With DFT (PBEsol), we obtain for SnSiO4 [P21] (on the lattice of GeSiO4) (remark: doubtful) a hole mass (harmonic mean over directions) of 2.583 m_e. With DFT (PBEsol), we obtain for monoclinic GaIn$_2$N$_3$ [#6] (uniaxially strained by -1.2% along [010]) a volume of 14.0 Å³/atom. With MACE-MPA-0 (machine-learned potential), we obtain for A15 SnZr$_3$ a volume of 21.9 Å³/atom. In experiments on SnZr3 (Pm-3n), the volume is 22.31 Å³/atom (diffraction). Calculations on orthorhombic H$_2$Mg$_2$O$_5$Si [#44] with DFT (PBEsol) yield a hole mass (harmonic mean over directions) of 6.690 m_e. With DFT (PBEsol), we obtain for calcite-type BO$_3$Sc a static dielectric constant of 14.4. Calculations on Ruddlesden-Popper Sr2SnO4 [I4/mmm] (+1% biaxial strain in the (100) plane) with DFT (PBEsol) yield a lattice constant c of 12.68 Å, a density of 5.678 g/cm³, a mean distance to the nearest neighbour of 2.150 Å, a shortest distance from Sn to its first shell of neighbours of 2.017 Å, a longest distance from Sn to its first shell of neighbours of 2.072 Å and a strain normal to the (100) plane of -0.520 %. Experiment gives unstrained Sr2SnO4 (K2MgF4 type, I4/mmm) a = 4.037, c = 12.53 Å. With r2SCAN meta-GGA, we obtain for monoclinic S$_2$Se$_6$TaW$_3$ [#6] a density of states within about 0.4 eV of the Fermi level of 0.235 states/eV per atom. Calculations on trigonal Ag$_2$Cu$_3$In$_4$Ni$_3$ [#156] with vdW-DF-C09 yield a density of states within about 0.4 eV of the Fermi level of 0.451 states/eV per atom. With DFT (PBE), we obtain for cubic C$_3$GeSi$_4$ [#215] (remark: doubtful) a density of states within about 0.2 eV of the Fermi level of 0.116 states/eV per atom. With r2SCAN meta-GGA, we obtain for trigonal Al$_3$BiLa$_2$O$_9$ [#164] a formation energy of -3.14 eV/atom. With DFT-LDA, we obtain for rhombohedral CdCl$_2$ [#166] ((0001) biaxial strain, ε$_∥$ = +2%, ε$_⊥$ = 0) a calculated smallest direct gap of 3.157 eV. Measurements on unstrained CdCl2 (R-3m) find a band gap of 6.4 eV (single crystal, near-normal-incidence reflectance). Calculations on a 2D form of GaInSe$_2$ (in-plane strain: +2%, biaxial) with BLYP yield an electron affinity of 4.85 eV.